Simulation summary

When WS$_2$ (space group P6$_3$/mmc) (constrained to the WSe$_2$ lattice) is calculated with GW (G0W0@PBE), the theoretical band gap E$_g$ is 1.21 eV. Measurements on unstrained WS2 (2H, P63/mmc) find a band gap of 1.35 eV.